Computed values

crystal  space group  system  method  remark  result  measured
As<sub>3</sub>Ga<sub>2</sub>In<sub>4</sub>Sb<sub>3</sub>  #38  shear strain of +6.75% between the [100] and [010] directions  DFT-r2SCAN  -  calculated band gap 0.00 eV  -
Sr2CdAlBi4  I-4m2, No. 119  lattice parameters set to Sr2CdInBi4 values  LAK  -  calculated band gap 0.00 eV  -
B-phase O<sub>2</sub>V  -  -  SCAN  -  calculated band gap 0.00 eV  band gap 0.6 eV (give or take 0.1, in a phase that strain holds, at an unstated temperature, by infrared spectroscopy and ellipsometry, on a twinned crystal)
Bi<sub>2</sub>ClO<sub>4</sub>Y  #123  -  revTPSS  -  volume 16.6 Å³/atom  volume 16.46 Å³/atom (diffraction)
WCoSi  Amm2  +1.6% uniaxial strain along [010]  PET-OMAD-S (machine-learned potential)  -  volume 12.1 Å³/atom  -
Hf<sub>2</sub>LaNaO<sub>6</sub>  #123  -  DFT-PBEsol  -  volume 13.5 Å³/atom  -
Ca<sub>2</sub>Cu  #62  uniaxially strained by +1.2% along [100]  DFT-PBEsol  doubtful  mean transverse strain -0.377 %  -
Sb<sub>2</sub>Zn  #205  -  DFT (LDA)  -  density of states within about 0.4 eV of the Fermi level 0.495 states/eV per atom  -
CdRuAs2  R3m  -  DFT-PBE  doubtful: it includes the strain energy of another functional's geometry  energy of formation 0.22 eV/atom  -
O<sub>4</sub>SiTi  #5  -  DFT-PBEsol  -  shortest distance from Ti to its first shell of neighbours 1.793 Å; longest distance from Ti to its first shell of neighbours 1.822 Å  -
MoSeTe<sub>3</sub>W  #156  -2.25% (0001) biaxial strain  HSE06@PBE  -  calculated smallest direct gap 1.493 eV  -
rock-salt ClLi  -  +0.8% (110) biaxial strain  DFT-PBEsol  -  lowest optical phonon at the zone centre (negative if imaginary) 191.1 cm⁻¹; mean electronic relative permittivity 3.066; long-wavelength refractive index (mean over directions) 1.751  unstrained ClLi (Fm-3m): electronic permittivity 2.76 (square of refractive index, labelled sodium D line), refractive index 1.662 (at 589.3 nm, immersion method)
rutile GeO<sub>2</sub>  -  +0.75% (110) biaxial strain  DFT-PBE  without LO-TO splitting  top optical phonon 773 cm-1  unstrained GeO2 (rutile, P42/mnm): highest zone-centre phonon 870 cm⁻¹ (B2g Raman)
MoN<sub>3</sub>Ti<sub>2</sub>  #164  pressurized to 1.5 GPa  DFT-PBEsol  -  density of states within about 0.2 eV of the Fermi level 0.500 states/eV per atom  -
rock-salt BaTe  -  -4.5% [111] uniaxial strain, lateral dimensions fixed  DFT-PBEsol  -  static permittivity 12.3  -
ClPPbSb  -  nanosheet  DFT-PBE  -  mean distance to the nearest neighbour 2.718 Å; height between the outermost atoms 6.065 Å; lattice constant a 3.809 Å; mean distance from the Sb site to its 6 nearest neighbours 2.791 Å  -
HfSnS2Se2  -  sheet, on the lattice of HfTiS2Se2  DFT-r2SCAN  -  density of states within about 0.2 eV of the Fermi level 0.136 states/eV per atom  -
O<sub>6</sub>PbSb<sub>2</sub>  #162  +1.5% (11-20) biaxial strain  DFT-PBE  -  energy relative to the unstrained cell 2.819 meV/atom; mean in-plane stress, positive in tension 2.114 GPa  -
CaMgO<sub>8</sub>Pt<sub>6</sub>  #200  -  PW91  -  density of states within about 0.4 eV of the Fermi level 0.213 states/eV per atom  -
CoCu  #227  -  TPSS  doubtful: it includes the strain energy of another functional's geometry  energy of formation 0.13 eV/atom  -
CoAuCu  P3m1  at 7.5 GPa  PW91  -  density of states within about 0.2 eV of the Fermi level 0.859 states/eV per atom; largest spin moment on one atom 1.742 μB  -
WZrSe4  P-6m2  -  optB88-vdW  -  shear modulus (Hill average) 20.06 GPa; Young's modulus (Hill average) 52.02 GPa; elastic constant C11 131.4 GPa; elastic constant C12 53.26 GPa; elastic constant C13 10.12 GPa; elastic constant C33 45.10 GPa  -
Ag3BO3  R-3c  +1.5% biaxial strain in the (0001) plane  DFT-PBE  doubtful  hole mass (harmonic mean over directions) 2.790 m_e  -
Al<sub>2</sub>CoPt  #123  -  DFT-PBE  -  lattice constant a 3.002 Å; lattice constant c 5.898 Å; density 9.619 g/cm³; mean distance to the nearest neighbour 2.551 Å; shortest distance from Co to its first shell of neighbours 2.515 Å; longest distance from Co to its first shell of neighbours 2.515 Å  -
RbNi2O3  P-1  -  PBE+U  -  net moment 0.50 μB/atom  -
Cd<sub>2</sub>HgS<sub>2</sub>Se  #156  -  HSE06@PBE  -  calculated smallest direct gap 0.939 eV  -
In4As3Sb  Cm  +0.8% uniaxial strain along [100]  DFT-PBEsol  -  longest distance from In to its first shell of neighbours 2.816 Å; mean transverse strain -0.197 %  -
Ga<sub>2</sub>LaNi  #65  +2.25% (001) biaxial strain  MACE-MPA-0 (machine-learned potential)  -  volume 20.6 Å³/atom  -
N<sub>6</sub>Nb<sub>5</sub>Ta  #12  -  DFT-PBEsol  -  energy of formation -1.22 eV/atom  -
Cu<sub>2</sub>O<sub>4</sub>SnZn  #164  +2.25% (0001) biaxial strain  DFT-PBEsol  doubtful  density of states within about 0.2 eV of the Fermi level 0.463 states/eV per atom  -
Ni3Pd  Pmmn  -  MEAM (force field)  without LO-TO splitting  top optical phonon 267 cm-1  -
MgSe<sub>2</sub>Sn  #99  -  rev-vdW-DF2  -  energy of formation -0.60 eV/atom  -